First-principles data

Crystal, Symmetry, System, Method, Remark, Result, experimental value
cobalt metaphosphate (CoP₂O₆), No. 162, -, HSE06, not the ground state, elastic constant C44 69.08 GPa; largest spin moment on one atom 2.749 μB; Poisson's ratio (Hill average) 0.260; longitudinal speed of sound in a polycrystal 8.806 km/s; transverse speed of sound in a polycrystal 5.018 km/s; elastic Debye temperature 809.1 K, -
cubic lead titanate, -, -, HSE06, without LO-TO splitting, top optical phonon 487 cm-1, "PbTiO3 (tetragonal perovskite, P4mm): highest zone-centre phonon = 626.8 cm⁻¹ (ceramic, 300 K, unpolarised Raman)"
Au₃VSSe₃, No. 160, in the unit cell of Ag₃VSSe₃, HSE06, -, calculated band gap 1.05 eV, -
Nb₃B₂, No. 127, in the unit cell of V₃B₂, PBEsol, -, resistivity from phonons at 300 K (in the basal plane) 6.484 μΩ cm; resistivity from phonons at 300 K (along c) 3.907 μΩ cm; electron-phonon coupling constant λ 0.218; electrons' mean free path at 300 K 21.30 nm, -
Hf₃AgGa₂, No. 123, -, optPBE-vdW, -, energy of formation -0.25 eV/atom, -
Y₄S₃O₄, No. 38, -, PBEsol, without LO-TO splitting, top optical phonon 562 cm-1, -
PdSn2, Pnnm, -, AM05, -, volume 22.0 Å³/atom, PdSn2 (I41/acd): volume = 21.37 Å³/atom (diffraction)
NbNi₂Al, No. 123, -, r2SCAN, -, resistivity from phonons at 300 K (in the basal plane) 10.30 μΩ cm; resistivity from phonons at 300 K (along c) 14.78 μΩ cm; electron-phonon coupling constant λ 0.345; electrons' mean free path at 300 K 8.302 nm, "NbNi2Al (Fm-3m): electron–phonon coupling constant = 0.52 (by McMillan's formula, McMillan formula)"
CdHg₃S₂Te₂, No. 38, -, r2SCAN, -, lowest optical phonon at the zone centre (negative if imaginary) 14.78 cm⁻¹, -
copper indium oxide (CuInO₂), No. 166, in the unit cell of CuTlO₂, r2SCAN, -, mean distance to the nearest neighbour 1.969 Å; mean distance from the In site to its 6 nearest neighbours 2.264 Å, -
Nb2Se, P4/nmm, -, r2SCAN+D3(BJ), -, volume 18.7 Å³/atom, Nb2Se (C2/m): volume = 18.51 Å³/atom (diffraction)
Mg4Zn3HgAs4, P1, -, HSE06, -, energy of formation -0.36 eV/atom, -
Ir2CuPt, Fm-3m, -, HSE06, -, energy of formation 0.36 eV/atom, -
Zr4Cu, I4/mmm, -, PBEsol, -, bulk modulus 108 GPa, -
L12 TiIr₃, No. 221, under 5 GPa, PBEsol+DMFT, -, largest lasting moment of a d shell in the paramagnet 0.039 μB; largest instantaneous moment of a d shell 1.567 μB; mass enhancement of the quasiparticles 1.015, -
InAl₃As₂Sb₂, No. 160, under biaxial strain of -1.5% in the (0001) plane, HSE06, -, volume 26.9 Å³/atom, -
InGaAl₂P₄, No. 38, -, DD-RSH-CAM, -, calculated smallest direct gap 2.208 eV, -
diniobium carbide (Nb₂C), No. 164, -, r2SCAN+D3(BJ)-ATM, -, density of states within about 0.4 eV of the Fermi level 0.402 states/eV per atom, -
CsKCd2As2, P-3m1, -, r2SCAN, without LO-TO splitting, top optical phonon 192 cm-1, -
magnesium orthosilicate (Mg₂SiO₄), No. 164, uniaxial strain ∥ [1-100]: +2.4%, r2SCAN+D3(BJ), -, static permittivity 7.7, "unstrained Mg2SiO4 (forsterite, orthorhombic, Pnma): static permittivity = 6.2"
CaCoS₂O₈, No. 12, -, B3LYP, -, volume 12.9 Å³/atom, -
BeLiVO₄, No. 82, under biaxial strain of +2.25% in the (100) plane, DD-RSH-CAM, -, calculated smallest direct gap 7.508 eV, -
Sr₅MgS₆, No. 12, "ε = +2.4% along [010], all other strain components zero", PET-OMat-S (machine-learned potential), -, "energy relative to the unstrained cell 4.005 meV/atom; uniaxial stress, positive in tension 1.997 GPa", -
HgZn₃SeTe₃, No. 38, -, r2SCAN, -, hole mass (harmonic mean over directions) 0.171 m_e, -
Rh5InAl4, P4/mmm, -, LDA, doubtful: it includes the strain energy of another functional's geometry, energy of formation -0.95 eV/atom, -
Pt₂CuIn, No. 139, -, r2SCAN, -, volume 15.4 Å³/atom, -
Mg₃AlGaSe₆, No. 160, -, PBEsol, -, lowest optical phonon at the zone centre (negative if imaginary) 21.50 cm⁻¹, -
Zn₂STe, No. 160, -, HSE06, -, calculated band gap 1.29 eV, ZnS0.5Te0.5 (alloy): band gap = 2.36 eV
Cu₂HfSe₃, No. 12, -, r2SCAN, -, lattice constant a 19.15 Å; lattice constant b 3.856 Å; lattice constant c 6.839 Å; density 7.187 g/cm³; mean distance to the nearest neighbour 2.437 Å; β of the conventional cell 96.83 °, -
HfTi₂Cr, No. 71, -, HSE06, -, energy of formation 0.29 eV/atom, -
ScPt6Al, P4/mmm, -, PBEsol, without LO-TO splitting, top optical phonon 279 cm-1, -
TiNi₃In₂, No. 123, -, PBEsol, -, "elastic constant C33 205.9 GPa; elastic constant C44 67.84 GPa; Drude plasma energy (mean over directions) 4.113 eV; Drude plasma energy (in the basal plane) 4.815 eV; Drude plasma energy (along c) 2.093 eV; resistivity times mean free path, ρλ (mean over directions) 15.27 10⁻¹⁶ Ω m²", -